anti-Ruddlesden–Popper Ca4Bi2O, (100) surface plane, 9.4 Å thin film by HSE06@PBE → computed E_g (direct) 0.650 eV
Bi3SbSeTe5 in P1, triclinic, Pb substituting for Bi (PbBi) (next to 1 Se and 5 Te), site fraction 1/9 by PBE+D3(BJ) (remark: doubtful) → substitutional energy 0.1 eV
alpha-quartz GeO2 in P3_221, trigonal, (0001) surface plane, 5.6 Å thin film by PBE+D3(BJ) → E_vac − E_CBM 5.6 eV
NaSn5 in P-421m, Cd substituting for Na, 1 in 4 by r²SCAN → substitutional energy 1.3 eV
PbSnO3 in Cmcm, orthorhombic by PBEsol0 → computed E_gap 3.8 eV; vs experimental value: PbSnO3 (Fd-3m): band gap 2.8 eV (powder, UV-vis diffuse reflectance)
NaAgCo2O4 in C2/m, monoclinic, (010) surface plane, 4.3 Å thin film by r²SCAN (remark: doubtful: it includes the strain energy of another functional's geometry) → γ_surf 1.8 J/m2
TiHfCN in R-3m, rhombohedral by PBE → D(E) averaged from about 0.4 eV below to about 0.4 eV above E_F 0.304 states/eV per atom
ZnCo2S4 in I4_1/amd, tetragonal, Mn substituting for Co (MnCo), site fraction 1/8 by PBEsol → total spin magnetic moment of the cell 2 Bohr magnetons, largest atomic spin magnetic moment 2.072 Bohr magnetons
Ti2Ni2GeSi in Pmn2_1, orthorhombic by SevenNet-l3i5 (machine-learned potential) → lowest optical phonon frequency at Γ (imaginary shown as negative) 111.2 cm⁻¹
GeSi13 in R3m, neutral Ge-on-Si antisite (site 7 of 13), 42-atom cell, Si-rich by PET-OMat-S (machine-learned potential) → ΔE_f 0.0 eV
IrCuAl2 in P4/mmm, tetragonal, (110) surface plane, 8.4 Å thin film by PBEsol → mean NN distance 2.528 angstrom, slab thickness between the outermost nuclei 6.595 angstrom, separation of the closest pair of atoms 2.485 angstrom
WSTe in P-3m1, sheet, 3 layers by HSE06@PBE → computed E_g (direct) 2.066 eV
ordered InSe0.75S0.25 in Cm, monoclinic, 2D form, 1L by PBE+D3(BJ) → mean NN distance 2.610 angstrom, height difference Δz between the highest and lowest atoms 5.429 angstrom, a 3.975 angstrom, cell length b 6.879 angstrom
ordered Hf0.5Ti0.5Si in Pmn2_1, orthorhombic, (100) surface plane, 7.4 Å thin film by PBE (remark: doubtful: it includes the strain energy of another functional's geometry) → γ_surf 1.9 J/m2
Hf2Zr2CN3 in R3m by r²SCAN → D(E) averaged from about 0.4 eV below to about 0.4 eV above E_F 0.276 states/eV per atom
VS2, neutral S-on-V antisite in a sheet, 36-atom cell by PBE → vacuum work function 5.4 eV